With PBEsol, we obtain for hexagonal MnFe3 (11-20) (space group P-6m2, no. 187) (7.3-Å-thick slab) (remark: doubtful) a density of states within about 0.2 eV of the Fermi level of 1.964 states/eV per atom. When LiNbO3 (R3c) is measured, the volume is 10.62 Å³/atom (293 K, diffraction). Calculations on ferroelectric LiNbO3 (space group R3c) with PET-MAD-S 1.6 (machine-learned potential) yield a volume of 10.5 Å³ per atom. Calculations on monoclinic TaV2Nb3C6 (space group C2/m, no. 12) with PET-OMAD-S (machine-learned potential) yield a volume of 10.3 Å³ per atom. With PET-OMat-S (machine-learned potential), we obtain for the neutral point defect V_Al in aluminate sodalite Ca4Al6O12S (46-atom supercell, referenced to the pure elements) a defect formation energy of 12.36 eV. With HSE06, we obtain for orthorhombic Cs2SnCl3I3 (space group Fmm2, no. 42) a calculated band gap of 1.70 eV. With PBEsol, we obtain for triclinic Li8Se3SO16 (space group P1, no. 1) an energy of mixing from Li2SO4 and Li2SeO4 in the P21/c structure of 1.640 meV/atom. With PBEsol, we obtain for monoclinic MoCrSiGe (001) (space group P21, no. 4) (9.7-Å-thick slab) a net moment of 0.32 μB per atom. Calculations on the point defect Hf_Ti (site 2 of 2) in rhombohedral WTi3C4 (space group R-3m, no. 166) (1 in every 12 substituted) with r²SCAN yield a lattice constant a of 3.075 Å, a lattice constant c of 30.23 Å, a mean distance from the doped site to its 6 nearest neighbours of 2.226 Å and a change in volume per atom of 1.479 %. Calculations on the point defect Bi_Si in 2H-SiC (space group P63mc, no. 186) (1 in every 18 substituted) with PBE yield a substitution energy of 6.34 eV. Calculations on orthorhombic ordered W0.5Mo0.5 (010) (space group Cmmm, no. 65) (6.7-Å-thick slab) with PBE yield a work function of 4.78 eV. Calculations on rhombohedral Al3GaSbAs3 (space group R3m, no. 160) with PBEsol yield a bulk modulus of 66 GPa. With PET-MAD-S 1.6 (machine-learned potential), we obtain for trigonal HfSTe (space group P3m1, no. 156) (remark: doubtful: it includes the strain energy of another functional's geometry) an energy of formation of -1.38 eV per atom. With PBEsol, we obtain for the (11-20) surface of Hf2N2S (space group P63/mmc) (5.3 Å film) an electron affinity of 4.92 eV. With r²SCAN, we obtain for the neutral point defect V_Al in orthorhombic ordered In0.6Al0.4P (space group Imm2, no. 44) (30-atom supercell, referenced to the pure elements) (remark: doubtful: it includes the strain energy of another functional's geometry) a defect formation energy of 5.48 eV. Calculations on monoclinic Ti2CoPtSi2 (010) (space group P21/m, no. 11) (5.6-Å-thick slab) with PBE yield a density of states within about 0.2 eV of the Fermi level of 0.955 states/eV per atom. With PBEsol, we obtain for Ru (10-10) (14.0-Å-thick slab) a mean distance to the nearest neighbour of 2.612 Å, a distance between the film's outermost nuclei of 12.22 Å and a shortest distance between two atoms of 2.588 Å. Calculations on ScVTe10 (space group Amm2) with PBE+D3(BJ) yield a lattice constant a of 13.30 Å, a lattice constant b of 3.863 Å, a lattice constant c of 14.35 Å, a density of 6.179 g/cm³, a mean distance to the nearest neighbour of 2.825 Å and a mean spacing of the layers of 7.176 Å. Calculations on the point defect Sb_Mg (site 3 of 3) in monoclinic CdMg5Te6 (space group C2, no. 5) (1 in every 15 substituted) with PET-OMAD-S (machine-learned potential) yield a substitution energy of 1.74 eV. With PBEsol, we obtain for monoclinic In3Ga3P2Sb4 (space group Cm, no. 8) a calculated band gap of 0.00 eV. With PBEsol, we obtain for the neutral point defect V_As in monoclinic ordered CdAs0.5P1.5 (space group C2, no. 5) (supercell of 24 atoms) a calculated widest gap near the Fermi level of 0.670 eV and a calculated gap between filled and empty levels of 0.000 eV. Calculations on the neutral point defect N_C in rhombohedral TiTaCN (space group R3m, no. 160) (supercell of 28 atoms) with rev-vdW-DF2 yield a density of states within about 0.4 eV of the Fermi level of 0.344 states/eV per atom. Calculations on tetragonal CaLaIn2 (space group I4/mmm, no. 139) with PET-OMat-S (machine-learned potential) yield an elastic constant C44 of 24.28 GPa, a highest zone-centre vibration of the computed cell of 171.9 cm⁻¹, an energy of mixing from CaIn and LaIn in the I4/mmm structure of -12.16 meV/atom, a Poisson's ratio (Hill average) of 0.272, a longitudinal speed of sound in a polycrystal of 3.518 km/s and a transverse speed of sound in a polycrystal of 1.969 km/s. With PET-OMat-S (machine-learned potential), we obtain for L12 LaPb3 (space group Pm-3m) a bulk modulus of 44 GPa. Calculations on ThCr2Si2-type BaFe2As2 (101) (11.4-Å-thick slab) with PW91 (remark: doubtful) yield a density of states within about 0.2 eV of the Fermi level of 1.206 states/eV per atom.